Calculated properties

Within DFT-PBEsol, a neutral v_V center in NbVO₅ (P4/nmm, tetragonal) (28-atom supercell, referenced to the pure elements) is found to have a formation energy of 16.31 eV.
A neutral v_C center (next to 1 Nb, 3 Ta and 2 V) in VTa₂NbC₄ (I4̄m2, tetragonal) (32-atom supercell, referenced to the pure elements) was studied in PET-OMat-S (machine-learned potential), where its formation energy equals -0.15 eV.
Within DFT-PBEsol, a Ti_Eu center in EuLaI₄ (C2/c, monoclinic) (1 out of 4) is found to have a spin polarization near EF of 58.32 %, a total spin moment per cell of 23.67 μB and a largest on-site spin moment of 6.940 μB.
U₃Fe₂Si₇ (P2/m, monoclinic) was studied in DFT (LDA), where its D(E) averaged from about 0.4 eV below to about 0.4 eV above EF equals 1.574 states/eV per atom, its spin polarization near EF equals 37.83 % and its largest on-site spin moment equals 1.368 μB.
the (010) Hf₂NbVN₄ surface (Cm, monoclinic) (7.8 Å thick layer) was studied in DFT-HSE06, where its work function Φ equals 3.50 eV.
A neutral Si_Pd center (site 3 of 3) in Pd₃NiSi₄ (Pm, monoclinic) (32-atom supercell) was studied in r2SCAN+SOC, where its D(E) averaged from about 0.4 eV below to about 0.4 eV above EF equals 0.288 states/eV per atom.
A (101̄0)-oriented slab of Sc₃RuPt₂ (parent-cubic {211} orientation, with a thickness of about 12 Å) was studied in DFT-HSE06, where its work function Φ equals 3.48 eV.
Within DFT-HSE06, the (100) Pt₂AuAg₈ surface (C2/m, monoclinic) (7.0 Å thick layer) is found to have a theoretical band-gap energy of 0.00 eV.
In experiments on Ni0.75Pt0.25 (alloy), the saturation moment per atom is 0.44 μB. Ni₃Pt (P6₃/mmc, hexagonal) was studied in DFT-r2SCAN, where its total magnetic moment per atom equals 0.71 Bohr magnetons per atom.
Within HISS, ordered AlAs₀.₄Sb₀.₆ (R3m, rhombohedral) is found to have a theoretical band-gap energy of 1.62 eV.
Within DFT-HSE06, the (010) ordered AlP₀.₈As₀.₂ surface (Cm, monoclinic) (5.8 Å thick layer) is found to have a theoretical smallest direct gap of 1.204 eV.
Within DFT-r2SCAN, the (010) Ti₂V₃Si₄ surface (P2₁/c, monoclinic) (6.4 Å thick layer) is found to have a surface energy σ of 2.66 J/m^2.
A neutral Hᵢ center in ScVCr₂O₆ (R3, rhombohedral) (40-atom supercell) was studied in DFT-PBEsol, where its D(E) averaged from about 0.4 eV below to about 0.4 eV above EF equals 0.315 states/eV per atom, its spin polarization near EF equals -87.68 %, its total spin moment per cell equals 15 μB and its largest on-site spin moment equals 2.321 μB.
Within DFT-r2SCAN, the (100) SrIrCoB₂ surface (I4̄m2, tetragonal) (3.7 Å thick layer) (remark: doubtful) is found to have a D(E) averaged from about 0.2 eV below to about 0.2 eV above EF of 0.511 states/eV per atom.
In the lab, V2O5 (Pmmn) shows an optical gap of 2.31 eV (powder, diffuse reflectance). B-V2O5 (C2/c) was studied in rMGGAC, where its theoretical largest energy gap near the Fermi level equals 1.908 eV and its theoretical energy gap between occupied and unoccupied states equals 1.908 eV.
Within DFT (LDA), the (11-20) surface of SnSi3CGe3 (R3m) (9.6 Å film) is found to have a surface energy σ of 1.36 J/m^2.
the (110) Cs₂TcBr₆ surface (Fm3̄m, cubic) (7.4 Å thick layer) was studied in DFT-PBEsol, where its work function Φ equals 5.28 eV.
Within DFT-HSE06, the (101̄0) Pb₄S₂SeTe surface (R3̄m, rhombohedral) (5.0 Å thick layer) is found to have a theoretical smallest direct gap of 1.455 eV.
Within r2SCAN+D3(BJ), a neutral Nb_I center in NbVI₆ (P3̄1m, trigonal) (24-atom supercell) is found to have a total spin moment per cell of 5.997 μB and a largest on-site spin moment of 2.647 μB.
Within MACE-MPA-0+D3(BJ) (machine-learned potential), AgBGeO₄ (I4̄, tetragonal) is found to have a lowest zone-center optical phonon frequency (negative if imaginary) of 85.02 cm⁻¹.
Pt₄GaSn (P4/mmm, tetragonal) was studied in r2SCAN+SOC, where its theoretical band-gap energy equals 0.00 eV.
Within DFT-r2SCAN, NbPd₃Au₅ (Imm2, orthorhombic) is found to have a D(E) averaged from about 0.4 eV below to about 0.4 eV above EF of 0.647 states/eV per atom.
Within DFT-PBEsol, an Au_Ni center (3-fold site) in SrNi₁₂B₆ (R3̄m, rhombohedral) (doped with 8.33% gold) is found to have a D(E) averaged from about 0.4 eV below to about 0.4 eV above EF of 0.487 states/eV per atom.
Within DFT-HSE06, a S_Br center (4-fold site) in ordered Cs₀.₄Li₀.₆Br (C2/m, monoclinic) (1 out of 15) is found to have a theoretical largest energy gap near the Fermi level of 2.665 eV, a theoretical energy gap between occupied and unoccupied states of 2.319 eV, a total spin moment per cell of 1 μB and a largest on-site spin moment of 0.575 μB.
V₂WSi₆ (C222, orthorhombic) was studied in rev-vdW-DF2, where its D(E) averaged from about 0.4 eV below to about 0.4 eV above EF equals 0.407 states/eV per atom.
Within DFT-r2SCAN, the (001) surface of NpAs (Fm-3m) (5.7 Å film) is found to have a total magnetic moment per atom of 2.00 Bohr magnetons per atom.
Hf₃Mo₂Pd (Cmmm, orthorhombic) was studied in MACE-MPA-0 (machine-learned potential), where its heat of formation equals -0.31 eV atom⁻¹.
Within DFT-PBEsol, a (110) film of MoCr (about 10 Å thick, with Ti for the outermost Cr) is found to have a mean nearest-neighbor separation of 2.573 Å, a height difference Δz between the highest and lowest atoms of 8.619 Å and a first-neighbor distance from a substitutional site to the film's host atoms of 2.585 Å.
Cs2BaZnCdS4 (Cm) was studied in DFT-r2SCAN, where its heat of formation equals -1.41 eV atom⁻¹.
Within DFT-HSE06, Cs₄KCuBi₂ (R3̄m, rhombohedral) is found to have a volume per atom of 46.7 Å³/atom.
Within BEEF-vdW, a neutral Fᵢ center in Cd₄Hg₂SSe₅ (R3, rhombohedral) (24-atom supercell) is found to have a theoretical largest energy gap near the Fermi level of 0.308 eV and a theoretical energy gap between occupied and unoccupied states of 0.000 eV.
Within DFT-r2SCAN, ordered ScP₀.₅As₀.₅ (P6₃/mmc, hexagonal) is found to have a heat of formation of -1.62 eV atom⁻¹.